DFT results

## AgGaSn2 (space group P4/mmm)
LDA results
calculated Eg: 0.0 eV

## In6N5As (space group P31m)
r2SCAN results
average volume per atom: 17 Å^3/atom

## infinite-layer LaNiO2, (001)-plane biaxial strain: -2.4%, cell clamped out of plane
HSE06 results
magnetization M: 0.2 μB/atom

## Pd4Se (space group P-42_1c), +3.6% strain along the [001] axis, no transverse cell relaxation
r2SCAN results
DOS within ~0.2 eV of EF: 0.483 states/eV per atom
E_strained − E_unstrained: 10.49 meV atom⁻¹
uniaxial stress σ (positive in tension): 5.552 GPa

## Mg2Al2Te4Se (space group P-3m1), +1% strain along the [1-100] axis, no transverse cell relaxation
HSE06+D3 results
calculated Eg: 1.5 eV

## Cu2SnS3 (dicopper tin trisulfide) (space group Imm2)
MACE-MPA-0 (machine-learned potential) results
remark: without LO-TO splitting
ω_max(Γ): 328 1/cm

## MnAu5 (space group P-62m)
PBEsol results
average volume per atom: 17 Å^3/atom

## Pt2Si (diplatinum silicide) (space group I4/mmm), biaxial ε∥ = -1.2%, (100) plane
BLYP results
DOS within ~0.2 eV of EF: 0.258 states/eV per atom
mean magnitude of the group velocity on the Fermi surface: 10.50 10⁵ m/s
E_strained − E_unstrained: 2.177 meV atom⁻¹
average in-plane stress (tensile positive): -1.783 GPa

## SnCdSe2 (space group P63mc), on the lattice of SnZnSe2
HSE06 results
calculated Eg: 0.3 eV

## Sr2Ca (space group I4/mmm)
PBEsol results
resistivity ρ at 300 K: 29 micro-ohm cm

## CaCrF6 (space group R-3m)
LDA results
calculated Eg: 0.0 eV

## CdZnAl4O8 (space group R3m)
PBEsol results
remark: doubtful
mh* (harmonic average over directions): 2.027 m0

## AgLuZn (space group P-62m)
r2SCAN results
lowest Γ-point phonon frequency excluding acoustic modes (imaginary reported as negative): 61.75 1/cm

## Mg3MoP4 (space group Pmn2_1), +1% [100] uniaxial strain
TM results
E_strained − E_unstrained: 0.239 meV atom⁻¹
uniaxial stress σ (positive in tension): 0.337 GPa

## CdZnSe2 (space group P-4m2), biaxial ε∥ = +1%, (001) plane
HSE06 results
calculated direct band gap: 1.825 eV
observed: unstrained CdZnSe2 (alloy, F-43m): band gap = 2.1 eV (experimental value quoted from Adachi's 2009 compilation)

## Pb2Sc2STe4 (space group R3m)
r2SCAN results
DOS within ~0.2 eV of EF: 0.174 states/eV per atom

## Cu4As (space group I4/m), +2.4% [110] uniaxial strain
HSE06 results
average volume per atom: 13 Å^3/atom

## Zn5SSe3Te (space group R3m)
Stillinger-Weber (force field) results
remark: without LO-TO splitting
ω_max(Γ): 425 1/cm

## CdHg2ZnTe2S2 (space group Cm)
r2SCAN results
Te–neighbour distance averaged over the 4 closest atoms: 2.766 Å
S–neighbour distance averaged over the 4 closest atoms: 2.548 Å

## Rb2HfIBr5 (space group I4mm), shear strain of +0.75% between the [110] and [001] directions
PET-OMat-S (machine-learned potential) results
E_strained − E_unstrained: -0.019 meV atom⁻¹
shear stress σs: 0.033 GPa

## Ba3Sc4O9 (space group R-3)
SOGGA results
remark: doubtful: it includes the strain energy of another functional's geometry
ΔEf: -3.3 eV atom⁻¹

## PbGe2Si5 (space group Cm), on the lattice of Sn2PbSi5
r2SCAN results
remark: without LO-TO splitting
ω_max(Γ): 432 1/cm

## LiCa3Ru2Ga6 (space group R3m)
HSE06 results
ΔEf: -0.4 eV atom⁻¹

## C15 TaV2 (space group Fd-3m)
r2SCAN+rVV10 results
ΔEf: -0.1 eV atom⁻¹